1. ScAg5 (C2/m, no. 12): HSE06 mean atomic volume 18.3 Å^3/atom
2. C7H5Br2NO2 (P-1, no. 2), +3% axial strain in the [001] direction: HSE06+D3(BJ) calculated lowest direct band-gap energy E_dir 3.861 eV, hole effective mass (harmonic mean over directions) 3.320 m0
3. MgHf2B6 (P6/mmm), on the lattice of MgNb2B6: PBEsol density of states N(E) averaged over approximately EF ± 0.2 eV 0.147 states/eV per atom
4. ZrIn3 (I4/mmm, no. 139): HSE06 calculated band gap Eg 0.00 eV
5. hexagonal close-packed Ni, +1.5% axial strain in the [0001] direction: r²SCAN-L net magnetic moment μ 0.65 μB/atom [observed: unstrained Ni (Fm-3m): saturation moment per atom 0.606 μB (extrapolated to 0 K)]
6. Ag2CuAl2 (C2/m, no. 12): r2SCAN mean atomic volume 15.2 Å^3/atom
7. MgGeN2 (Cm): evGW0@r²SCAN calculated band gap Eg 3.28 eV [observed: MgGeN2 (Pna21): band gap 4.28 eV (film, optical transmittance)]
8. PtSn2V2S10 (P-3m1): GAM spin polarization P close to the Fermi level 78.47 %, highest spin magnetic moment among all atomic sites 1.517 μB
9. UCd2O5 (C2/c, no. 15), biaxially strained by +3% in the (001) plane: TASK calculated lowest direct band-gap energy E_dir 2.396 eV
10. Hg2Sn2AsSb3 (C2): vdW-DF2 mean atomic volume 38.5 Å^3/atom
11. Nb5W4 (I4/mmm, no. 139), biaxially strained by -1.5% in the (001) plane: r2SCAN mean atomic volume 16.7 Å^3/atom
12. Cs2TiI6 (Fm-3m): N12 (remark: doubtful) average electronic part of the relative permittivity 4.999, polarization-averaged long-wavelength refractive index 2.236
13. NbMo3S7Se (Cm, no. 8): PBEsol+DMFT maximum long-time d-shell magnetic moment in the paramagnetic phase 0.130 μB, instantaneous d-shell moment (maximum over sites) 1.741 μB, QP mass enhancement 1.085
14. Gd3ZrO (P-4m2, no. 115): HSE06 mean atomic volume 24.0 Å^3/atom
15. Cu2HgPbS3Se (Cm, no. 8): PET-OMAD-S (machine-learned potential) compression modulus 63 GPa
16. Sc2ZrTaN4 (P2/m, no. 10), +2.25% axial strain in the [001] direction: PET-OMat-S (machine-learned potential) mean atomic volume 11.5 Å^3/atom
17. NbO2 (C2/m, no. 12): r2SCAN polycrystalline shear wave velocity 3.410 km s⁻¹, Debye temperature from elastic wave velocities 479.2 K [observed: NbO2 (I41/a): Debye temperature 597 K (from elastic constants, from low-temperature ultrasonic elastic constants); NbO2 (tetragonal, I41/a): transverse speed of sound 4.069 km/s (298 K, Hill average from single-crystal constants, ultrasonic pulse)]
18. W2MoSe6 (P-6m2, no. 187), (0001) in-plane biaxial strain of +1.5%, no out-of-plane cell relaxation: evGW0@r²SCAN calculated lowest direct band-gap energy E_dir 1.901 eV
19. C6F8O4 (P-1, no. 2), 3 GPa: LDA (remark: doubtful) hole effective mass (harmonic mean over directions) 5.774 m0
20. tetragonal AgInS2, (001) in-plane biaxial strain of +2.25%, no out-of-plane cell relaxation: PBE0-1/3 calculated lowest direct band-gap energy E_dir 2.749 eV [observed: unstrained AgInS2 (I-42d): band gap 1.87 eV (300 K)]
21. Ru2Si (Fm-3m, no. 225): TPSS density of states N(E) averaged over approximately EF ± 0.2 eV 1.127 states/eV per atom, ⟨vF⟩ 4.949 10⁵ m/s
22. NbNi5 (C2/m, no. 12): RPA@r²SCAN ΔHf -0.15 eV per atom
23. Chevrel-phase Mo3Te4, +1% axial strain in the [0001] direction: r2SCAN cell length a 10.35 Å, c lattice constant 12.03 Å, density ρ 7.132 g/cm³, mean nearest-neighbour distance 2.715 Å, distance from tellurium to the closest atom in its first coordination shell 2.740 Å, distance from Te to its farthest first-shell neighbor 2.900 Å [observed: unstrained Mo3Te4 (R-3): a = 10.2, c = 11.65 Å]
24. β-Sn (I41/amd, no. 141): WC calculated band gap Eg 0.00 eV [observed: band gap 0 eV (a metal, no gap)]